Calculated properties

Crystal  Space group  Case  observed  Theory  Remark  Result
Eu2PBr  R-3m, rhombohedral  uniaxially strained by +1% along [11-20]  unstrained Eu2PBr (R-3m): volume = 30.39 Å³/atom (diffraction)  SevenNet-0 (machine-learned potential)  -  average volume per atom 29.7 A^3/atom
Y2Ni2O7  Fd-3m, cubic  -  -  HISS  -  Poisson's ratio (Hill) 0.253; longitudinal sound velocity vl (polycrystalline) 8.398 km s⁻¹; transverse wave speed cT in a polycrystalline solid 4.831 km s⁻¹; elastic-constant Debye temperature TD 731.4 K
Ga3B3N4As2  Amm2, orthorhombic  -  -  r²SCAN+D3(BJ)  -  average volume per atom 14.0 A^3/atom
Li3CrO3H3  R3, rhombohedral  -  -  TASK  doubtful  CBM effective mass 4.51 m_e
ZrGe5As8  I-4  -  -  DFT (PBEsol)  -  N(E) within ~0.4 eV of EF 0.353 states/eV per atom
A15 V3Sn  Pm-3n  -  -  DFT (PBEsol)  without LO-TO splitting  highest phonon wavenumber at q = 0 (without LO–TO splitting) 264 cm-1
CoPd5  R32  at 12 GPa  -  rSCAN  -  calculated energy band gap 0.00 eV
CrMn2Pd  Fm-3m, cubic  -  -  HSE06 hybrid DFT  doubtful  net magnetic moment μ 1.29 μ_B/atom
C4H5BrN2O  P-1, triclinic  (001) in-plane biaxial strain of -2%  unstrained C4H5BrN2O (P-1): volume = 11.53 Å³/atom (293 K, diffraction)  HSE06+D3  -  average volume per atom 11.1 A^3/atom
BaCaZnS3  Cmcm, orthorhombic  -  -  DFT (PBEsol)  -  hole effective mass (harmonic mean over directions) 0.573 m_e
C2N4O4S3  C2/c, monoclinic  -  -  rVV10  -  E_f 0.13 eV per atom
CrPd3  I4/mmm, tetragonal  P = 7.5 GPa  -  TM  -  average volume per atom 13.8 A^3/atom